Computed values

compound & space group & case & theory & result & experiment \\
\hline
orthorhombic FePt (iron platinum) & Fddd & - & LDA & average DOS within approximately ±0.4 eV of the Fermi level 1.099 states/eV per atom; spin polarisation near the Fermi level -40.23 %; largest local spin magnetic moment μ$_{spin}$ 2.783 μ_B & FePt (P4/mmm): ordered moment = 2.8 μB (for Fe) \\
tetragonal IrRhPt$_{10}$ & I4/mmm & under biaxial strain of +3% in the (001) plane & r²SCAN & ε$_{⊥}$ (normal to the (001) plane) -3.959 % & - \\